Compound & Space group & System & measured & Method & Volume [Å³/atom] \\
\hline
WC-type molybdenum mononitride & P-6m2, hexagonal & - & MoN (P63mc): volume 10.01 Å³/atom (diffraction) & GGA-PBE & 10.1 \\
rhombohedral In$_{2}$GaAlO$_{6}$ & R3, rhombohedral & -1.5% strain applied along the [11-20] axis & - & MACE-MPA-0+D3(BJ) (machine-learned potential) & 10.7 \\